First-principles data

- Pb2MgTeO6 (space group R-3), (01-12) surface: r²SCAN+rVV10 surface energy 1.11 J/m2
- CoNiBeSi (cobalt nickel beryllium silicide) (space group P4mm, No. 99): r²SCAN density 6.65 g/cm³, energy above competing phases 85 meV/atom, cohesive energy 4.88 eV/atom, states at Fermi level 0.34 per eV per atom
- CaGaSiN3 (space group Cc): evGW0 from r²SCAN least direct gap by evGW0 5.58 eV
- PrMo₆Se₈ (praseodymium molybdenum selenide) (space group R3̄, No. 148), (112̄0) facet: r²SCAN adsorption energy of whole CH4 in r2SCAN -0.21 eV
- TaCoAs (tantalum cobalt arsenide) (space group Pnma, No. 62), hydrogen in an interstitial position: r²SCAN change of the cell's net moment with one H atom added -0.14 μB
- MgNiZrTi3O10 (space group P2/m): HSE06 energy of formation -2.99 eV/atom
- Ba₃SrRu₂O₉ (barium strontium ruthenium oxide) (space group P6₃/mmc, No. 194), (101̄1) facet: r²SCAN ionization energy 3.00 eV
- TiSi₂O₆ (space group C2/c, No. 15): r²SCAN energy of formation -3.10 eV/atom
- CsGaTeS (space group C2/c): r²SCAN shear modulus 9 GPa, Young's modulus 24 GPa
- SrGdSiN3 (space group Cmce): r²SCAN energy of formation -1.54 eV/atom
- ZrGa₂Ge (zirconium gallium germanide) (space group I4̄m2, No. 119): r²SCAN volume 17.2 Å³/atom
- ZrNi5 (space group P63mc): r²SCAN energy of formation -0.29 eV/atom; vs measured: ZrNi5 (F-43m): formation enthalpy = -210 kJ/mol
- Hf3GaC2 (space group P-3m1): r²SCAN shear modulus 123 GPa, Young's modulus 296 GPa
- Ca₂PdO₃ (calcium palladium oxide) (space group Immm, No. 71), (121) facet: r²SCAN surface energy 1.10 J/m2
- CsSbSe₂ (space group P2₁/c, No. 14), tin substitutional on antimony: the study of a defect (r²SCAN, against HSE06's band edges) dopant's formation energy in mid-gap 0.67 eV
- YTiSi (yttrium titanium silicide) (space group P4/nmm, No. 129): r²SCAN shear modulus 61 GPa, Young's modulus 150 GPa